compound & symmetry & system & functional & remark & result & lab value \\
\hline
TiVC2 & R-3m & - & PET-OMat-S (machine-learned potential) & - & cell volume per atom 9.6 Å3/atom & - \\
Cs2HgGeCl6 & Amm2 & -0.75% uniaxial strain along [001] & PET-OMAD-S (machine-learned potential) & - & strain-induced change in total energy 0.115 meV/atom; stress along the uniaxial loading direction (positive for tension) -0.175 GPa & - \\
RbSnBr$_2$I & P4/mmm & - & PBE+SOC & without LO-TO splitting & maximum zone-center phonon frequency (no LO-TO splitting) 53 cm-1 & - \\
Hf$_2$ZrS$_3$Se$_3$ & P3m1 & - & r2SCAN+D3(BJ) & - & formation enthalpy -1.73 eV/atom & - \\
Sb2RuFeO6 & R3 & - & hybrid DFT (HSE06) & doubtful & computed energy gap 0.00 eV & - \\
Y$_4$S$_5$O & Cm & - & DFT (PBE) & - & cell volume per atom 22.1 Å3/atom & - \\
β-indium(III) selenide & R$\bar{3}$m & - & DFT (LDA) & - & cell volume per atom 24.0 Å3/atom & volume = 27.85 Å³/atom (diffraction) \\
BaTiO$_3$ (barium titanate) & Amm2 & -1.5% [010] uniaxial strain & DFT (PBE) & - & strain-induced change in total energy 1.962 meV/atom; stress along the uniaxial loading direction (positive for tension) -2.808 GPa & - \\
ordered WSe$_{1.5}$Te$_{0.5}$ & - & two-dimensional crystal, +3.2% in-plane biaxial strain & DFT (LDA) & - & CBM effective mass 0.27 m0 & - \\
ordered In$_{0.5}$Ga$_{0.5}$S$_{0.5}$Se$_{0.5}$ & R3m & - & MACE-MPA-0+D3(BJ) (machine-learned potential) & without LO-TO splitting & maximum zone-center phonon frequency (no LO-TO splitting) 298 cm-1 & - \\
AgCrSnO$_4$ & Imma & - & PBE+U & - & a-axis length 6.234 angstrom; b-axis lattice constant 6.563 angstrom; unit-cell edge length c 9.021 angstrom & - \\
pyrochlore Hg$_2$Ta$_2$O$_7$ & - & - & MACE-MPA-0 (machine-learned potential) & without LO-TO splitting & maximum zone-center phonon frequency (no LO-TO splitting) 849 cm-1 & - \\
InAlO$_3$ & R3m & - & PBE+D3(BJ) & doubtful: the cell is unstable against strain in DFT & C$_{11}$ 149.3 GPa; C$_{12}$ 163.2 GPa; C$_{13}$ 64.50 GPa; C$_{33}$ 72.48 GPa; C$_{44}$ -3.22 GPa & - \\
YLaAl$_2$O$_6$ & P$\bar{3}$m1 & - & DFT (PBEsol) & - & CBM effective mass 0.40 m0 & - \\
ZrSSe & - & two-dimensional crystal, in the unit cell of SnSSe & DFT (PBE) & without LO-TO splitting & maximum zone-center phonon frequency (no LO-TO splitting) 303 cm-1 & - \\
CuPt-ordered In$_{0.5}$Ga$_{0.5}$P & R3m & under an applied pressure of 1 GPa & HSE06@PBE & - & computed energy gap 1.53 eV & In0.5Ga0.5P (CuPt-ordered, R3m) at ambient pressure: band gap = 1.8 eV (298 K, spontaneously ordered sample, approximate value) \\